Calculated properties

Crystal	Space group	Case	Theory	Remark	Result	experimental value
GdBiSc2O6	P21/m	-	r2SCAN meta-GGA	the magnetic order is undecided	net magnetization 0.00 μB/atom	-
Be3Sb2	Ia-3	-	r2SCAN meta-GGA	-	enthalpy of formation 0.26 eV/atom	-
RbFeF6	R-3	-	r²SCAN+U	-	net magnetization 0.00 μB/atom	-
CsScV2O7	R3m	-	r2SCAN meta-GGA	-	volumetric mass density 3.25 g/cm³; cohesive energy Ec 5.97 eV/atom	-
BaRu2O6	P-31m	double counting: following, kelvin: 600	PBEsol+DMFT at 600 K, paramagnetic	-	charge gap of the paramagnetic DMFT solution 0.0 eV; maximum single-axis long-lived local moment of the paramagnetic phase from DMFT 1.1 μ_B; max. local √⟨m_z²⟩ (DMFT) 1.94 μ_B	-
ordered Zr0.5Ti0.5O2	P2/c	-	GGA-PBE	-	modulus of rigidity 68 GPa; tensile modulus 177 GPa	Zr0.5Ti0.5O2 (alloy, Pbcn): Young's modulus = 161 GPa (impulse excitation on ceramics of several porosities)
Rb3Ac2Ta3O12	R3m	-	r2SCAN meta-GGA	-	enthalpy of formation -3.04 eV/atom	-
ordered CdTe0.6Se0.4	R3m	-	r²SCAN+D3	-	enthalpy of formation -0.59 eV/atom	-
Al(OH)3	Cm	-	r²SCAN+rVV10	-	computed bandgap 5.99 eV	-
YCrO3	Pnma	-	r²SCAN+U	-	net magnetization 0.00 μB/atom	-
L12 VRh3	-	-	r2SCAN meta-GGA	-	modulus of rigidity 170 GPa; tensile modulus 425 GPa	-
Tl5AsS4	Cm	-	r²SCAN+rVV10	-	net magnetization 0.00 μB/atom	-
BaHg(CO3)2	R-3	-	r²SCAN+rVV10	-	net magnetization 0.00 μB/atom	-
SmCd2Ga2	I4/mmm	-	the Hubbard-I limit (on PBEsol, with multiplets scaled to measurement)	-	energy of the unoccupied 4f level above the Fermi level 0.63 eV; rare-earth valence (Hubbard-I) 3	-
VMn2Co3As3	C2221	-	r2SCAN meta-GGA	-	volumetric mass density 7.39 g/cm³; energy above the convex hull of competing phases 27 meV atom⁻¹; cohesive energy Ec 4.12 eV/atom; density of states at the Fermi level 0.33 per eV per atom	-
CuNbO3	C2/m	-	GGA-PBE	-	enthalpy of formation -1.96 eV/atom	-
Cs2InGaH4	Pmma	-	r2SCAN meta-GGA	-	mean atomic volume 24.6 Å³/atom	-
UO3	Pnma	without spin polarization	r2SCAN meta-GGA	-	modulus of rigidity 39 GPa; tensile modulus 99 GPa	-
LiNbIrGa	F-43m	-	HSE06 hybrid DFT	-	computed minimum direct energy gap 1.72 eV	-
MnFe2O4	Imma	-	r²SCAN+U	-	largest atomic magnetic moment 4.09 μ_B; μ0M 0.76 T; energy change from FM to the most stable non-FM ordering -282 meV per magnetic atom	MnFe2O4 (spinel, Fd-3m): ordered moment = 4.6 μB (for Mn, 4.2 K, tetrahedral A-site average, about 81% Mn, rest Fe, neutron diffraction), saturation magnetisation = 0.5 T (293 K)
Ba2H3I	P-3m1	-	r²SCANh	-	enthalpy of formation -1.08 eV/atom	-
Li3CuF6	R-3	-	r2SCAN meta-GGA	-	mean atomic volume 10.0 Å³/atom	-
Mg2ZnP2	Cm	-	HSEsol	-	net magnetization 0.00 μB/atom	-
TaVGeC	P-3m1	-	r2SCAN meta-GGA	-	net magnetization 0.00 μB/atom	-
Tl4(OCN)Cl3	R3m	-	r2SCAN meta-GGA	-	mean atomic volume 28.2 Å³/atom	-
ZrNi2Be2Si	P-62m	-	r2SCAN meta-GGA	-	volumetric mass density 5.90 g/cm³; energy above the convex hull of competing phases 135 meV atom⁻¹; cohesive energy Ec 5.07 eV/atom; density of states at the Fermi level 0.43 per eV per atom	-
Cd3MnTe4	Pmn21	-	HSE06 hybrid DFT	-	computed bandgap 1.92 eV	-
CsPbAsO4	Pnma	-	HSEsol	-	mean atomic volume 17.6 Å³/atom	-
UIrPN	P4/nmm	-	r2SCAN meta-GGA	-	volumetric mass density 12.86 g/cm³; energy above the convex hull of competing phases -85 meV atom⁻¹; cohesive energy Ec 6.48 eV/atom; density of states at the Fermi level 0.27 per eV per atom	-
Fe2Rh3	I4/mmm	-	r2SCAN meta-GGA	-	largest atomic magnetic moment 3.42 μ_B; μ0M 1.69 T; absolute spin polarisation at the Fermi level 17 %; energy change from FM to the most stable non-FM ordering 34 meV per magnetic atom	-
Ta2BC	Pmmn	-	r2SCAN meta-GGA	-	bulk modulus B0 314 GPa	-
Rb2K4O3	P-3m1	-	an optimally tuned hybrid (PBE-based)	-	optimally tuned short-range exact-exchange fraction 25.1 %; mean-square spread of the Wannier orbital chosen for optimal tuning 1.49 Å²	-